[r2SCAN+U] Na2Cu2Mn3O10 [C2/m, No. 12] (remark: the magnetic order is undecided): largest atomic moment = 2.67 μB, magnetisation = 0.29 T, lead of parallel spins over the best other order = -22 meV per magnetic atom
[PBE] ThCr2Si2-type LaCo2P2: largest atomic moment = 0.44 μB, magnetisation = 0.13 T, size of the spin polarisation at Fermi level = 36 %, lead of parallel spins over the best other order = 0.0 meV per magnetic atom; vs measured: ordered moment = 0.4 μB (tetragonal, for Co), net moment = 0.184 μB/atom (at 2 K, from Arrott plots of the magnetisation, on a single crystal)
[r2SCAN+U] NaCrCl3 [C2/c, No. 15]: largest atomic moment = 3.47 μB, magnetisation = 0.41 T, lead of parallel spins over the best other order = 10.2 meV per magnetic atom
[r2SCAN+U] RbMoTeF5 [P-1, No. 2]: largest atomic moment = 0.98 μB, magnetisation = 0.00 T, lead of parallel spins over the best other order = -50 meV per magnetic atom
[r2SCAN+U] Pb2Fe3O6Br [P-1, No. 2]: largest atomic moment = 3.97 μB, magnetisation = 0.00 T, lead of parallel spins over the best other order = -9 meV per magnetic atom
[r2SCAN+U] BeFe2(TeO3)4 [I-42d]: largest atomic moment = 3.78 μB, magnetisation = 0.00 T, lead of parallel spins over the best other order = -8 meV per magnetic atom
[r2SCAN] Li4OsNbO7 [P1, No. 1]: largest atomic moment = 1.26 μB, magnetisation = 0.00 T, lead of parallel spins over the best other order = -17 meV per magnetic atom
[r2SCAN] CoIr [P4/mmm, No. 123]: largest atomic moment = 1.99 μB, magnetisation = 0.00 T, size of the spin polarisation at Fermi level = 0.0 %, lead of parallel spins over the best other order = -66 meV per magnetic atom
[r2SCAN+U] NaFe3Ge2O8 [Pmna]: largest atomic moment = 4.02 μB, magnetisation = 0.00 T, lead of parallel spins over the best other order = -5 meV per magnetic atom
[r2SCAN+U] Ba2NiRhO6 [Fm-3m, No. 225]: largest atomic moment = 1.71 μB, magnetisation = 0.00 T, lead of parallel spins over the best other order = -2 meV per magnetic atom
[r2SCAN+U] Co3F7 [P-1] (remark: the magnetic order is undecided): largest atomic moment = 3.05 μB, magnetisation = 0.18 T, lead of parallel spins over the best other order = -24 meV per magnetic atom
[r2SCAN] RaOs2O6 [Fd-3m, No. 227]: largest atomic moment = 1.11 μB, magnetisation = 0.00 T, lead of parallel spins over the best other order = -204 meV per magnetic atom
[r2SCAN+rVV10] fluorite-type CoF2: largest atomic moment = 2.66 μB, magnetisation = 0.00 T, lead of parallel spins over the best other order = -16 meV per magnetic atom; vs measured: CoF2 (rutile, P42/mnm): ordered moment = 2.57 μB (powder, for Co, neutron diffraction)
[r2SCAN] Mn4O3F5 [Imm2, No. 44]: largest atomic moment = 3.59 μB, magnetisation = 0.00 T, size of the spin polarisation at Fermi level = 0.0 %, lead of parallel spins over the best other order = -8 meV per magnetic atom
[PBE] FeRuSb [F-43m, No. 216]: largest atomic moment = 2.85 μB, magnetisation = 0.64 T, size of the spin polarisation at Fermi level = 90 %, lead of parallel spins over the best other order = 88 meV per magnetic atom
[r2SCAN] L12 Fe3Ga [Pm-3m, No. 221]: largest atomic moment = 2.60 μB, magnetisation = 1.75 T, size of the spin polarisation at Fermi level = 48 %, lead of parallel spins over the best other order = 155 meV per magnetic atom; vs measured: Fe3Ga (Fm-3m): ordered moment = 1.5 μB (for Fe, 298 K, site A)
[r2SCAN] MnGaIr2O5F3 [Pmn21] (remark: the magnetic order is undecided): largest atomic moment = 4.21 μB, magnetisation = 0.00 T, size of the spin polarisation at Fermi level = 0.0 %, lead of parallel spins over the best other order = -21 meV per magnetic atom
[r2SCAN+rVV10] K10I9 [C2/m, No. 12]: largest atomic moment = 0.02 μB
[r2SCAN+U] AgFe2OF5 [Imm2, No. 44]: largest atomic moment = 3.86 μB, magnetisation = 0.00 T, lead of parallel spins over the best other order = -208 meV per magnetic atom
[r2SCAN] Mn3Sb2 [Ibam, No. 72]: largest atomic moment = 4.26 μB, magnetisation = 0.55 T, size of the spin polarisation at Fermi level = 78 %, lead of parallel spins over the best other order = -146 meV per magnetic atom
[r2SCAN+U] MnMoO4 [I4_1md, No. 109]: largest atomic moment = 3.48 μB, magnetisation = 0.90 T, size of the spin polarisation at Fermi level = 100 %, lead of parallel spins over the best other order = 23.7 meV per magnetic atom
[r2SCAN+rVV10] RbMn4SbTe3 [Cmcm, No. 63]: largest atomic moment = 4.17 μB, magnetisation = 0.00 T, lead of parallel spins over the best other order = -353 meV per magnetic atom
[r2SCAN+U] Li2Mn3AlO8 [C2/m, No. 12] (remark: the magnetic order is undecided): largest atomic moment = 3.37 μB, magnetisation = 0.00 T, lead of parallel spins over the best other order = -1 meV per magnetic atom
[r2SCAN+rVV10] W2MoO2Br11 [P1, No. 1] (remark: the magnetic order is undecided): largest atomic moment = 1.98 μB, magnetisation = 0.00 T, lead of parallel spins over the best other order = -148 meV per magnetic atom
[r2SCAN] YbAl2O4Cl [P4/mmm, No. 123]: largest atomic moment = 0.88 μB, magnetisation = 0.00 T, lead of parallel spins over the best other order = -4 meV per magnetic atom
[r2SCAN] UPS [Pmma] (remark: the magnetic order is undecided): largest atomic moment = 2.35 μB, magnetisation = 0.50 T, size of the spin polarisation at Fermi level = 74 %, lead of parallel spins over the best other order = 2 meV per magnetic atom; vs measured: UPS (P4/nmm): saturation moment per atom = 0.3467 μB (5 K, spontaneous moment from easy-axis magnetisation); UPS (ZrSiS type, P4/nmm): ordered moment = 1.6 μB (for U)
[r2SCAN] Sr3Fe2RhO9 [P4/mmm, No. 123]: largest atomic moment = 3.25 μB, magnetisation = 0.64 T, size of the spin polarisation at Fermi level = 23 %, lead of parallel spins over the best other order = 29 meV per magnetic atom
[r2SCAN] Gd3IrAuIn [P3m1, No. 156]: largest atomic moment = 7.16 μB, magnetisation = 0.00 T, size of the spin polarisation at Fermi level = 0.0 %, lead of parallel spins over the best other order = -4 meV per magnetic atom
[r2SCAN] CoFeS2 [R3m]: largest atomic moment = 3.13 μB, magnetisation = 0.00 T
[r2SCAN] UBeSi [P6_3/mmc, No. 194]: largest atomic moment = 2.19 μB, magnetisation = 0.00 T, size of the spin polarisation at Fermi level = 0.0 %, lead of parallel spins over the best other order = -56 meV per magnetic atom
[r2SCAN] Li2CrO2 [Immm, No. 71]: largest atomic moment = 2.82 μB, magnetisation = 0.00 T, lead of parallel spins over the best other order = -211 meV per magnetic atom
[r2SCAN+U] Mn2V4O13 [C2]: largest atomic moment = 3.22 μB, magnetisation = 0.00 T, lead of parallel spins over the best other order = -1 meV per magnetic atom